DFT results

We ran rVV10 on Ge2SSe [P2_1/m] and found that its volume is 23.6 Å3/atom.

When CdZnSe2 [P3m1] is calculated with Stillinger-Weber (force field), the volume is 25.1 Å3/atom.

We ran PBE+D3(BJ) on BiPTa2O4S4 [Cm] and found that its volume is 18.5 Å3/atom.

We ran DFT-PBEsol on Al4SiO8 [C2/m] and found that its volume is 9.7 Å3/atom.

We ran DFT-r2SCAN on LaSc7 [P-6m2] and found that its volume is 26.3 Å3/atom.

Experiment gives ScAgSn (P-62m) a volume of 20.94 Å³/atom (293 K, diffraction). We ran SevenNet-0 (machine-learned potential) on ScAgSn [P-62m] and found that its volume is 21.8 Å3/atom.

When Hg4TeSe3 [P-43m] is calculated with PET-MAD-S 1.6+D3(BJ) (machine-learned potential), the volume is 30.6 Å3/atom.

When Sc3Al2N5 [I4/mmm] is calculated with DFT-PBEsol, the volume is 10.2 Å3/atom.

When HfZr7N8 [C2/m] is calculated with PET-OMat-S (machine-learned potential), the volume is 12.1 Å3/atom.

We ran SevenNet-0 (machine-learned potential) on PtNiAl2 [I4/mmm] and found that its volume is 13.4 Å3/atom.

Experimentally, Au (Fm-3m) has a volume of 16.96 Å³/atom (diffraction). When Au (gold) [Fm-3m] is calculated with PET-OMat-S (machine-learned potential), the volume is 17.9 Å3/atom.

When Ni4GeSi3 [Amm2] is calculated with MACE-MPA-0 (machine-learned potential) (remark: doubtful: it relaxed to a cell whose proportions differ from the given one's by over 8%), the volume is 12.0 Å3/atom.

When Hg5Se2Te3 [R3m] is calculated with DFT-PBEsol, the volume is 32.4 Å3/atom.

We ran MACE-MPA-0 (machine-learned potential) on ZnGeHfSnO6 [R3] and found that its volume is 12.7 Å3/atom.

We ran DFT-r2SCAN on Cs4CdPb3Br12 [Im-3m] and found that its volume is 39.8 Å3/atom.

When Pt2Cd3Ga [Pn-3m] is calculated with DFT-PBEsol, the volume is 20.4 Å3/atom.

When Ta3B4 (Immm) is measured, the volume is 10.30 Å³/atom (diffraction). We ran PET-MAD-S 1.6 (machine-learned potential) on Ta3B4 [Immm] and found that its volume is 10.3 Å3/atom.

We ran PBE+D3(BJ) on Hf2Sn2S3Te5 [Pm] and found that its volume is 28.3 Å3/atom.

We ran rVV10 on TeSe [C2] and found that its volume is 31.0 Å3/atom.

When zinc-blende beryllium selenide is calculated with PET-MAD-S 1.6 (machine-learned potential), the volume is 17.2 Å3/atom.

When CaSnGeO5 [C2/c] is calculated with DFT-PBEsol, the volume is 12.9 Å3/atom.

When InGa4P5 [R3m] is calculated with DFT-PBEsol, the volume is 21.1 Å3/atom.

We ran PET-MAD-S 1.6 (machine-learned potential) on NbMoCN [P6_3mc] and found that its volume is 10.8 Å3/atom.

We ran PET-MAD-S 1.6+D3(BJ) (machine-learned potential) on MgZn3F8 [Immm] and found that its volume is 11.3 Å3/atom.

In experiments on TiO2 (P42/mnm), the volume is 10.41 Å³/atom (diffraction). When TiO2 (titanium(IV) oxide) [P3_221] is calculated with DFT-PBE, the volume is 20.2 Å3/atom.

Experimentally, SnO2 (P42/mnm) has a volume of 11.92 Å³/atom (diffraction). We ran DFT-PBEsol on α-PbO2-type tin(IV) oxide [Pbcn] and found that its volume is 12.0 Å3/atom.

When MoAsF [R3m] is calculated with MACE-MPA-0+D3(BJ) (machine-learned potential), the volume is 19.7 Å3/atom.

We ran DFT-PBE on Mg2AlTaO6 [Fm-3m] and found that its volume is 11.1 Å3/atom.

When InGaAlAsSb2 [Cm] is calculated with DFT-PBE, the volume is 29.9 Å3/atom.

We ran GFN1-xTB (tight binding) on wurtzite aluminum monophosphide [P6_3mc] and found that its volume is 21.5 Å3/atom.

We ran MACE-MPA-0 (machine-learned potential) on TiVO4 [Cmmm] and found that its volume is 10.6 Å3/atom.

When ZrNbC2 [R-3m] is calculated with DFT-PBEsol, the volume is 11.8 Å3/atom.